KLaTi2O6 (Fm-3m) by DFT-PBE -> average volume per atom 12.1 Å^3/atom
Cd2LaTaN4 (I-4m2), at a pressure of 6 GPa by WC -> density of states within about 0.2 eV of the Fermi energy 0.068 states/eV per atom
PbCdSSe (R3m), (11-20) in-plane biaxial strain of +3%, no out-of-plane cell relaxation by DFT-PBEsol -> ⟨dNN⟩ 2.850 angstrom, shortest Se nearest-neighbour distance 2.893 angstrom, longest center-to-vertex distance in the Se coordination polyhedron 3.044 angstrom
Cr5Te8 (P-3m1), (0001) plane strained biaxially by -1% by DFT-PBE -> density of states within about 0.4 eV of the Fermi energy 0.430 states/eV per atom, spin polarization near the Fermi level 68.29 %, largest local magnetic moment (spin contribution) 3.096 μ_B, energy difference ΔE with respect to the unstrained lattice 1.214 meV per atom, average in-plane stress (tensile positive) -0.814 GPa
FeSeO4 (Cmcm) by DFT-PBEsol (remark: not the ground state) -> net magnetic moment μ 0.35 Bohr magnetons per atom
Y3PbC (Pm-3m), on the lattice of La3PbC by DFT-PBE -> bulk elastic modulus 30 GPa
GaAlO3 (R3c), uniaxial strain ε = -3% along [0001] by HSE06@PBE -> calculated Eg 5.34 eV [experiment: GaAlO3 (alloy, R-3c): band gap 6.45 eV (film, XPS energy-loss onset)]
YTaO4 (P-4m2) by DFT-PBEsol -> average volume per atom 11.2 Å^3/atom [experiment: YTaO4 (P2/c): volume 12.22 Å³/atom (diffraction)]
ZrPtS2Se2, two-dimensional crystal, uniaxial strain εxx = +3%, x ∥ shortest lattice vector by WC -> harmonic mean of the directional hole effective masses 0.636 m0
InScO3 (R32) by SevenNet-0 (machine-learned potential) -> lowest ω_opt(Γ) (< 0 if imaginary) 146.7 cm-1
YFe3GaBi (P-6m2) by DFT-PBEsol (remark: not the ground state) -> density of states within about 0.2 eV of the Fermi energy 0.931 states/eV per atom, spin polarization near the Fermi level -13.21 %, largest local magnetic moment (spin contribution) 2.000 μ_B
ordered Sn0.5Si0.5O2 (Cmmm), (010) plane strained biaxially by +1% by DFT-PBE -> lattice parameter a 6.393 angstrom, b 6.489 angstrom, lattice parameter c 3.007 angstrom, calculated density 5.612 g/cm^3, ⟨dNN⟩ 1.874 angstrom, shortest Si nearest-neighbour distance 1.804 angstrom
MoReS3Se (P3m1) by PET-OMat-S (machine-learned potential) (remark: doubtful: it includes the strain energy of another functional's geometry) -> formation energy -0.50 eV/atom
MoO3 (Pm-3m) by PET-OMAD-S (machine-learned potential) (remark: without LO-TO splitting) -> highest phonon wavenumber at q = 0 (without LO–TO splitting) 547 cm-1 [experiment: MoO3 (α, orthorhombic, Pnma): highest zone-centre phonon 995 cm⁻¹ (powder, Raman-active modes only, Raman scattering)]
Mg2Co3Cu3C2 (P-4m2) by DFT-PBEsol -> density of states within about 0.2 eV of the Fermi energy 0.597 states/eV per atom
Cs2FBr (P4/mbm) by vdW-DF-C09 -> harmonic mean of the directional hole effective masses 0.969 m0, Hill shear modulus 10.17 GPa, Hill-averaged Young's modulus 26.36 GPa, single-crystal elastic constant C11 33.42 GPa, single-crystal elastic constant C12 14.65 GPa
PtGeNi2Si4 (P2/m) by SevenNet-l3i5 (machine-learned potential) -> average volume per atom 14.6 Å^3/atom
MoSeTe (P-6m2), (0001) plane strained biaxially by -2% by DFT (LDA) (remark: without LO-TO splitting) -> highest phonon wavenumber at q = 0 (without LO–TO splitting) 344 cm-1
antifluorite Mg2Sn (Fm-3m), same cell size and shape as Mg2Pb by MACE-MPA-0 (machine-learned potential) -> Hill shear modulus 17.45 GPa, Hill-averaged Young's modulus 43.98 GPa, single-crystal elastic constant C11 49.80 GPa, single-crystal elastic constant C12 20.95 GPa, single-crystal elastic constant C44 19.81 GPa, ν (Hill average) 0.260 [experiment: unstrained Mg2Sn (Fm-3m): shear modulus 34.2 GPa (single crystal, isotropic average of measured single-crystal elastic constants), C11 82.4 GPa (300 K), C12 20.8 GPa (sound velocities), C44 36.6 GPa (sound velocities)]
MnCo2Ni (Pmma) by TPSS -> density of states within about 0.2 eV of the Fermi energy 1.131 states/eV per atom, spin polarization near the Fermi level -22.37 %, largest local magnetic moment (spin contribution) 3.073 μ_B
ordered Ge0.25Si0.75O2 (P3), at a pressure of 3 GPa by DFT-r2SCAN -> harmonic mean of the directional hole effective masses 1.922 m0
Rb2Mg8YLuSb8 (C2/m) by TPSS -> electron effective mass 0.28 m0
SrMnO3 (P6_3/mmc), AFM, alternating (0001) planes by DFT-r2SCAN -> largest local magnetic moment (spin contribution) 2.700 μ_B [experiment: SrMnO3 (Pm-3m): ordered moment 2.6 μB (for Mn, 77 K, neutron diffraction)]
WMo3S6Se2 (Cm), at a pressure of 6 GPa by r2SCAN+D3(BJ) -> average volume per atom 17.0 Å^3/atom
SnGe (R-3m), +3% biaxial strain in the (0001) plane by PET-MAD-S 1.6 (machine-learned potential) -> average volume per atom 30.6 Å^3/atom
HfTiTa2Nb2C6 (P3m1), uniaxial strain ε = +2.4% along [0001] by r2SCAN+SOC -> calculated Eg 0.00 eV
MnFeCo2 (Cmm2) by DFT-PBE -> formation energy 0.07 eV/atom
TiIn3O6 (R3), uniaxial strain ε = +2.4% along [11-20] by DFT-PBEsol -> average volume per atom 12.3 Å^3/atom
WC-type TaAs, (0001) plane strained biaxially by +3% by DFT-PBE -> average volume per atom 18.3 Å^3/atom
K2Se3 (Cmc21), -1% biaxial strain in the (010) plane by DFT (LDA) -> harmonic mean of the directional hole effective masses 0.879 m0, energy difference ΔE with respect to the unstrained lattice 0.918 meV per atom, average in-plane stress (tensile positive) -0.533 GPa
NiAuAl (I-4m2) by DFT-PBE -> average volume per atom 17.1 Å^3/atom
AgAlMo2O8 (P2), (001) plane strained biaxially by -1.5% by HSE06@PBE -> calculated Eg 2.59 eV